Formula	Space group	Case	Method	Remark	Result	experimental value
calcium manganese fluoride (CaMn₂F₆)	No. 136	-	r²SCAN+U	-	energy of formation -3.36 eV/atom	-
hafnium niobium carbide (HfNb₂C₃)	No. 164	-	anisotropic Eliashberg theory in PBEsol	-	superconducting temperature by anisotropic Eliashberg theory 4.3 K	-
As₄TeTh₅	No. 166	-	r²SCAN+rVV10	-	volume 27.8 Å³/atom	-
Li2HgSiTe4	I-42m	-	r²SCAN+rVV10	-	energy of formation -0.51 eV/atom	-
Al₂As₂O₇Sr	No. 155	-	HSE06	-	calculated least direct gap 5.73 eV; calculated band gap with spin-orbit coupling 5.64 eV; density 3.61 g/cm³; energy above competing phases -9 meV/atom	-
tetragonal thallium monoselenide	-	-	HSEsol	-	volume 27.7 Å³/atom	volume = 28.02 Å³/atom (diffraction)
Bi2GeTe4	R-3m	-	r²SCAN+D4	-	volume 32.8 Å³/atom	volume = 29.61 Å³/atom (diffraction)
tungsten silicide (W₂Si)	No. 140	(112) surface	r²SCAN+rVV10	-	work function 4.38 eV	-
TaMn₃Pd₁₂ intermetallic	No. 123	-	r2SCAN	-	shear modulus 71 GPa; Young's modulus 187 GPa	-
orthorhombic perovskite potassium niobate	-	(011) surface	r²SCAN+rVV10	may be polar	surface energy 1.02 J/m2	-
Mg2PbGeP4	I-4	-	AMSET without the carriers' screening of phonons (r²SCAN's bands fitted to HSE06's, with spin-orbit coupling)	-	mobility of electrons at 900 K by AMSET 31 cm²/(V s); peak power factor with electrons at 900 K by AMSET 15.4 μW/(cm K²); Seebeck coefficient with 10¹⁹ electrons per cm³ at 900 K by AMSET -393 μV/K; peak figure of merit with electrons at 900 K for an assumed lattice 0.93; mobility of electrons at 900 K by AMSET along the second-best axis 31 cm²/(V s); rate at which polar phonons scatter electrons in the pure crystal at 900 K 97.9 per ps	-
spinel ZnGa2O4	Fd-3m	gap: HSE06, wavelength: 589, thickness: 500	r²SCAN with independent particles and HSE06's gap, where absorption reaches 1 per μm	by direct transitions alone, 0.21 eV above the indirect gap	photon energy at which absorption reaches 1 per μm 4.69 eV	-
Cu₃NiO₉P₂	No. 14	-	r²SCAN+U	-	density 4.75 g/cm³; energy above competing phases -1 meV/atom	-
HgSn2As2	C2/m	-	r²SCAN+rVV10	-	volume 25.6 Å³/atom	-
Fe₅Ir₃ intermetallic	No. 123	-	r2SCAN	-	energy of formation -0.17 eV/atom	-
phase II sodium sulfate	-	-	DD-r²SCANH	-	calculated band gap 10.33 eV	-